Computed values

[HISS+SOC] InGa2B2As5 [R3m]: theoretical electronic band gap = 0.43 eV
[CAM-B3LYP] NaZnSO4F [C2/c]: theoretical electronic band gap = 9.88 eV
[HSE06] AlB2-type NbB2, (10-10) biaxial strain, ε = -1.6%: theoretical electronic band gap = 0.00 eV [lab value: unstrained NbB2 (P6/mmm): band gap 0 eV (a metal, no gap)]
[PBE0] CaAl2O4 [P21/m]: theoretical electronic band gap = 7.64 eV
[HSE06+D3(BJ)] NbSe2Cl2 [C2/m]: theoretical electronic band gap = 1.33 eV
[PBEsol] beta-MoNi4, (001) biaxial strain, ε = +3%: theoretical electronic band gap = 0.00 eV [lab value: unstrained MoNi4 (I4/m): band gap 0 eV (metallic, no gap)]
[DD-r²SCANH] Li2Ba2ZrSe5 (lithium barium zirconium selenide) [C2/m]: theoretical electronic band gap = 1.87 eV
[HSE06] ZnCd3O4 (zinc cadmium oxide) [Pmmm]: theoretical electronic band gap = 0.90 eV [lab value: ZnCd3O4 (alloy, Fm-3m): optical gap 2.8 eV]
[vdW-DF3-opt1] HfIrSn intermetallic [F-43m]: theoretical electronic band gap = 0.00 eV
[sX-LDA] PdAuNiSn2 intermetallic [P3m1]: theoretical electronic band gap = 0.00 eV
[vdW-DF-cx] Sb2S3 [R-3m]: theoretical electronic band gap = 0.44 eV [lab value: Sb2S3 (orthorhombic): band gap 1.7 eV (0 K, approximate)]
[DD-r²SCANH] ZrSSe [P2_1/m], (100) biaxial strain, ε = +1.5% (remark: doubtful: the step to a band edge, which was taken from another method's bands, may not hold here): theoretical electronic band gap = 1.66 eV [lab value: ZrSSe (P-3m1): band gap 1.46 eV (single crystal, n-type, approximate)]
[HSE06] Ca8SnGeP2 [I4/mmm]: theoretical electronic band gap = 0.00 eV
[LDA] YInSe3 [Cm]: theoretical electronic band gap = 0.49 eV
[r²SCAN] ReO3 [P6322]: theoretical electronic band gap = 0.00 eV [lab value: ReO3 (Pm-3m): band gap 0 eV (metallic, no gap)]
[SCAN] MgZrZn intermetallic [P4/nmm]: theoretical electronic band gap = 0.00 eV
[vdW-DF-cx] Y3Au3Ag3Al2Ga [Imm2], uniaxial [001] strain of +3.6%: theoretical electronic band gap = 0.00 eV
[LDA] BaMg2O3 (barium magnesium oxide) [Immm], external pressure of 8 GPa: theoretical electronic band gap = 3.11 eV
[PBEsol] NaSiH [P2_1/m]: theoretical electronic band gap = 0.34 eV
[HSE06] Ti3NbC2N2 [P4mm]: theoretical electronic band gap = 0.00 eV
[PBEsol] Lu2Ge2O7 [C2/m]: theoretical electronic band gap = 3.74 eV
[HSE06] In3Al2P5 (indium aluminum phosphide) [I-4m2]: theoretical electronic band gap = 2.05 eV [lab value: In3Al2P5 (alloy, P63mc): band gap 2.23 eV (nanostructure, 300 K, photoluminescence)]
[DD-PBE0] CdZn5O6 [P3m1]: theoretical electronic band gap = 1.93 eV
[r²SCAN+SOC] CoV intermetallic [Pm-3m]: theoretical electronic band gap = 0.00 eV
[r²SCAN+D3(BJ)-ATM] LiTiIrSn [F-43m]: theoretical electronic band gap = 1.22 eV
[rVV10] Zr3S4Te2 [P-3m1], at 1.5 GPa: theoretical electronic band gap = 0.00 eV
[ωB97X] Al5P4As [I-4m2], uniaxial [100] strain of -1.2% (remark: doubtful: the k-mesh, or the interpolation on it, may be too coarse): theoretical electronic band gap = 7.53 eV
[mBJ] wurtzite ZnS, external pressure of 2 GPa: theoretical electronic band gap = 3.90 eV [lab value: ZnS (2H, P63mc) at ambient pressure: band gap 3.91 eV (2 K, gap at Gamma)]
[HSE06] MgCd2Hg2Te5 [Imm2]: theoretical electronic band gap = 1.04 eV
[PBEsol] Ga8P3As4Sb [Pm]: theoretical electronic band gap = 0.27 eV
[HSE06] Mg2ZnN2 [I4/mmm]: theoretical electronic band gap = 1.36 eV
[HSE06] YScAu2Ge2 (yttrium scandium gold germanide) [P3m1], +1.6% biaxial (0001) strain at constant perpendicular cell length: theoretical electronic band gap = 0.00 eV